| compound | space group | system | measured | method | remark | result |
|---|---|---|---|---|---|---|
| CuIr7 | Fm-3m | - | - | r²SCAN+SOC | - | electronic density of states near the Fermi level (within about 0.2 eV) 1.164 states/eV per atom |
| Fe6GaGe | P-6m2 | -3% biaxial strain in the (0001) plane | - | PBEsol | - | electronic density of states near the Fermi level (within about 0.2 eV) 0.842 states/eV per atom; spin polarisation of the electronic states near the Fermi level 4.07 %; max. atomic spin moment ms 1.990 μB; energy relative to the unstrained structure 27.46 meV per atom; average in-plane stress (tensile positive) -12.89 GPa |
| Fe3Ni | Cmmm | - | - | PBEsol | - | electronic density of states near the Fermi level (within about 0.2 eV) 1.108 states/eV per atom; avg. Fermi velocity vF 2.833 10⁵ m/s; spin polarisation of the electronic states near the Fermi level -6.33 %; max. atomic spin moment ms 2.361 μB; magnetocrystalline anisotropy K per atom (K > 0 for an easy axis) -0.005 meV per atom; MAE per unit volume (positive for easy-axis anisotropy) -0.069 MJ/m³ |
| Ir7Pb | Fm-3m | - | - | r²SCAN | doubtful | electronic density of states near the Fermi level (within about 0.2 eV) 0.733 states/eV per atom |
| D022-Ni3Ti | - | - | - | WC | - | electronic density of states near the Fermi level (within about 0.2 eV) 0.782 states/eV per atom; avg. Fermi velocity vF 2.183 10⁵ m/s |
| Hf2S2Se4Ta | P3m1 | +1.6% uniaxial strain along [0001], other dimensions held | - | vdW-DF-C09 | - | electronic density of states near the Fermi level (within about 0.2 eV) 0.305 states/eV per atom |
| As3GeNb2 | P-4m2 | - | - | PBEsol | - | electronic density of states near the Fermi level (within about 0.2 eV) 0.281 states/eV per atom; modulus of rigidity (Hill average) 76.85 GPa; polycrystalline Young's modulus (Hill) 196.6 GPa; C11 213.7 GPa; C12 128.7 GPa; C13 88.38 GPa |
| CoIr2W | P4/mmm | - | - | SG4 | - | electronic density of states near the Fermi level (within about 0.2 eV) 0.847 states/eV per atom; avg. Fermi velocity vF 3.386 10⁵ m/s; ΔE (vs. Cmcm phase) 82.89 meV per atom |
| AgCo3NbNi | R3m | at 2 GPa | - | r²SCAN | - | electronic density of states near the Fermi level (within about 0.2 eV) 0.796 states/eV per atom; spin polarisation of the electronic states near the Fermi level -32.14 %; max. atomic spin moment ms 1.639 μB |
| Ge2HfNi | Pmn2_1 | -1.5% biaxial strain in the (100) plane | - | PBEsol | - | electronic density of states near the Fermi level (within about 0.2 eV) 0.377 states/eV per atom; energy relative to the unstrained structure 4.278 meV per atom; average in-plane stress (tensile positive) -2.779 GPa |
| NiPt3 | P4/mmm | - | - | AM05 | - | electronic density of states near the Fermi level (within about 0.2 eV) 1.583 states/eV per atom; avg. Fermi velocity vF 3.161 10⁵ m/s; spin polarisation of the electronic states near the Fermi level -21.14 %; max. atomic spin moment ms 0.714 μB |
| Ni2Y2Zn | Immm | - | - | r²SCAN+rVV10 | - | electronic density of states near the Fermi level (within about 0.2 eV) 0.619 states/eV per atom |
| ordered CdS0.5Se0.5 | Pmmn | - | - | PBEsol | doubtful | electronic density of states near the Fermi level (within about 0.2 eV) 0.216 states/eV per atom |
| N2Zn3 | Fmmm | -2.4% uniaxial strain along [001] | - | MGGAC | - | electronic density of states near the Fermi level (within about 0.2 eV) 0.051 states/eV per atom |
| CoCuNi6 | P4/mmm | - | - | r²SCAN | - | electronic density of states near the Fermi level (within about 0.2 eV) 0.747 states/eV per atom; spin polarisation of the electronic states near the Fermi level -64.82 %; max. atomic spin moment ms 2.030 μB |
| FeS | P6_3/mmc | - | - | LDA+SOC | - | electronic density of states near the Fermi level (within about 0.2 eV) 1.082 states/eV per atom |
| AgTa3 | Cmmm | at 8 GPa | - | sX-LDA | - | electronic density of states near the Fermi level (within about 0.2 eV) 0.605 states/eV per atom; avg. Fermi velocity vF 5.200 10⁵ m/s |
| AuSbO2 | R-3m | on the lattice of InSbO2 | - | HSE06 | - | electronic density of states near the Fermi level (within about 0.2 eV) 0.441 states/eV per atom; avg. Fermi velocity vF 4.498 10⁵ m/s |
| AgPd | Pmmn | - | - | r²SCAN+rVV10 | doubtful: the average over energy may be far from the value at the Fermi level itself, and can even change the other way | electronic density of states near the Fermi level (within about 0.2 eV) 0.532 states/eV per atom |
| Pd3Pb4 | C2/m | on the lattice of Pd3Sn4 | - | r²SCAN | - | electronic density of states near the Fermi level (within about 0.2 eV) 0.396 states/eV per atom |
| TaTe6Zr2 | C2/m | +3% shear strain between [100] and [010] | - | OFR2 | - | electronic density of states near the Fermi level (within about 0.2 eV) 0.465 states/eV per atom |
| Pd3Sn | Fm-3m | - | - | LDA | - | electronic density of states near the Fermi level (within about 0.2 eV) 0.422 states/eV per atom; avg. Fermi velocity vF 8.265 10⁵ m/s |
| Au2Sc3Zn | P4/mmm | - | - | rev-vdW-DF2 | - | electronic density of states near the Fermi level (within about 0.2 eV) 0.785 states/eV per atom |
| Co3Ni2Pd3Pt2 | P4mm | - | - | TM | - | electronic density of states near the Fermi level (within about 0.2 eV) 1.055 states/eV per atom; spin polarisation of the electronic states near the Fermi level -65.77 %; max. atomic spin moment ms 1.973 μB |
| B2CNi2Y | I4/mmm | +1.5% shear strain between [001] and [100] | - | revTPSS | - | electronic density of states near the Fermi level (within about 0.2 eV) 0.501 states/eV per atom |
| C2Ti3 | P-3m1 | - | - | optB88-vdW | - | electronic density of states near the Fermi level (within about 0.2 eV) 0.662 states/eV per atom |
| CoMo4Nb | F-43m | - | - | r²SCAN | not the ground state | electronic density of states near the Fermi level (within about 0.2 eV) 0.769 states/eV per atom; spin polarisation of the electronic states near the Fermi level -30.93 %; max. atomic spin moment ms 2.258 μB |
| AlFeGe | I4mm | - | - | HSE06 | - | electronic density of states near the Fermi level (within about 0.2 eV) 0.139 states/eV per atom; spin polarisation of the electronic states near the Fermi level 94.79 %; modulus of rigidity (Hill average) 86.40 GPa; polycrystalline Young's modulus (Hill) 215.0 GPa; max. atomic spin moment ms 1.579 μB; ΔE (vs. P4/nmm phase) -43.33 meV per atom |
| TaPt6Sn | P4/mmm | - | - | PBEsol | - | electronic density of states near the Fermi level (within about 0.2 eV) 0.538 states/eV per atom; modulus of rigidity (Hill average) 76.19 GPa; polycrystalline Young's modulus (Hill) 207.2 GPa; C11 355.1 GPa; C12 201.7 GPa; C13 192.9 GPa |
| Au2BeGeO4 | I-4 | - | - | r²SCAN | - | electronic density of states near the Fermi level (within about 0.2 eV) 0.392 states/eV per atom |
| MnCo3 | P63/mmc | +2% biaxial strain in the (0001) plane | unstrained Co0.75Mn0.25 (alloy, Fm-3m): ordered moment 0.6 μB (for Co, average moment) | AM05 | - | electronic density of states near the Fermi level (within about 0.2 eV) 1.671 states/eV per atom; spin polarisation of the electronic states near the Fermi level 37.05 %; max. atomic spin moment ms 0.560 μB |
| Cu2Fe3 | R-3m | - | - | PBEsol | not the ground state | electronic density of states near the Fermi level (within about 0.2 eV) 1.084 states/eV per atom; spin polarisation of the electronic states near the Fermi level 17.92 %; max. atomic spin moment ms 1.548 μB |